Comparing methods with experiment: lattice constant a

luzonite Cu3AsS4
- calculated, PBEsol: 5.227 Å
- calculated, r2SCAN: 5.259 Å
- expt.: 5.289 Å (luzonite)
- expt.: 5.332 Å (luzonite)
- expt.: 5.29 Å (famatinite)
- expt.: 5.29 Å (single crystal, single-crystal X-ray diffraction)

Pt2Al3 (P-3m1)
- calculated, PBE0: 4.224 Å
- calculated, PBEsol: 4.203 Å
- calculated, PBE: 4.239 Å
- expt.: 4.207 Å (Ni2Al3 type, powder XRD with LaB6 standard)

LaNi2Sn2 (I4/mmm)
- calculated, PBEsol: 4.428 Å
- calculated, PBE: 4.5 Å
- calculated, r2SCAN: 4.466 Å
- expt.: 4.461 Å (CeAl2Ga2 type)

Nb2AlC MAX phase (P63/mmc)
- calculated, PBE0: 3.113 Å
- calculated, PBEsol: 3.09 Å
- calculated, r2SCAN: 3.103 Å
- expt.: 3.1 Å (MAX phase)
- expt.: 3.107 Å (X-ray diffraction)
- expt.: 3.103 Å
- expt.: 3.106 Å (powder, X-ray diffraction)

CdI2-type PtO2
- calculated, rev-vdW-DF2: 3.151 Å
- calculated, HSE06+D3: 3.099 Å
- calculated, r2SCAN+D3(BJ): 3.131 Å
- expt.: 3.08 Å (hexagonal)
- expt.: 3.1 Å (powder)

KLi6TaO6 (R-3m)
- calculated, r2SCAN: 8.191 Å
- expt.: 8.226 Å (experiment)

cubic perovskite LaTiO3
- calculated, PBE: 3.955 Å
- calculated, PBEsol: 3.907 Å
- calculated, r2SCAN: 3.936 Å
- expt.: 3.92 Å (diffraction)

Ca2NF (I41/amd)
- calculated, r2SCAN: 4.878 Å
- expt.: 4.902 Å (single crystal, single-crystal diffraction)